Computed values

Crystal, Space group, Case, Theory, Remark, Highest phonon wavenumber at q = 0 (without LO–TO splitting) [1/cm], measured
Ta2Si, I4/mcm, "ε_[100] = +2.4%, uniaxial", HISS, without LO-TO splitting, 458, -
TiWCN, I41md, -, PET-OMat-S (machine-learned potential), without LO-TO splitting, 680, -
W3MoAl2C2, P3m1, -, PBEsol, without LO-TO splitting, 701, -
PbSi3, P-4m2, -, PBEsol, without LO-TO splitting, 441, -
ceria (CeO2), -, shear strain of +4.5% between the [001] and [110] directions, PBEsol, without LO-TO splitting, 436, "unstrained CeO2 (fluorite, Fm-3m): highest zone-centre phonon = 465 cm⁻¹"
WMoO6, R3m, "+2% uniaxial strain along [0001], other dimensions held", PET-MAD-S 1.6 (machine-learned potential), without LO-TO splitting, 1019, -
AlHfNbO6, P-31c, -, SevenNet-0 (machine-learned potential), without LO-TO splitting, 751, -
Ga2AlAs3, P-3m1, -, PBEsol, without LO-TO splitting, 217, -
Ba2TaNO3, Cmcm, -, r2SCAN, without LO-TO splitting, 929, -
NaTaOCl4, C2, (100)-plane biaxial strain: -0.8%, HSE06+D3(BJ), doubtful: the cell's symmetry or starting geometry may have kept it from a lower structure; without LO-TO splitting, 473, -
CrGeF6, P-1, at the lattice parameters of CuGeF6, PBEsol, without LO-TO splitting, 613, -
Ga2AlBAs4, P-42m, -, PET-OMAD-S (machine-learned potential), without LO-TO splitting, 515, -